First-principles data

orthorhombic Bi$_2$S$_3$, lattice parameters and atomic positions from r2SCAN+rVV10; r2SCAN+rVV10 with independent particles and G0W0's gap, where absorption reaches 1 per μm; theoretical optical gap: 2.18 eV; vs experimental value: band gap = 1.3 eV (298 K)
LiI (Fm-3m), on the r2SCAN+rVV10 structure; r2SCAN+rVV10 with independent particles and r2SCAN+rVV10's gap, where absorption reaches 1 per μm (remark: by direct transitions alone, 0.26 eV above the indirect gap); theoretical optical gap: 5.21 eV; vs experimental value: optical gap = 5.94 eV (lowest exciton peak)
scheelite SrWO$_4$ (I4$_1$/a), structure relaxed at the r²SCAN level; r2SCAN with independent particles and HSE06's gap, where absorption reaches 1 per μm; theoretical optical gap: 6.23 eV
Rb$_2$Zn$_3$(SeO$_3$)$_4$ (P2$_1$/c), structure relaxed at the r²SCAN level; r2SCAN with independent particles and HSE06's gap, where absorption reaches 1 per μm; theoretical optical gap: 5.72 eV
CsSnI3 (Pnma), on the r2SCAN+rVV10 structure; G0W0 and the Wannier-Mott model, for the lowest exciton, which may be dark or indirect (remark: it relaxed far from the starting structure; with the binding by the Wannier–Mott model); theoretical optical gap: 1.51 eV
BiSeI (Pnma), lattice parameters and atomic positions from r2SCAN+rVV10; G0W0 and the Wannier-Mott model, for the lowest exciton, which may be dark or indirect (remark: with the binding by the Wannier–Mott model); theoretical optical gap: 2.29 eV; vs experimental value: band gap = 1.32 eV (SbSI type)
KInS2 (C2/c), on the r2SCAN+rVV10 structure; G0W0 and the Bethe-Salpeter equation, for the lowest exciton, which may be dark or indirect; theoretical optical gap: 3.63 eV
rock salt LuN, structure relaxed at the r²SCAN level; r2SCAN with independent particles and HSE06's gap, where absorption reaches 1 per μm (remark: by direct transitions alone, 0.73 eV above the indirect gap); theoretical optical gap: 1.58 eV; vs experimental value: band gap = 1.55 eV (rock-salt)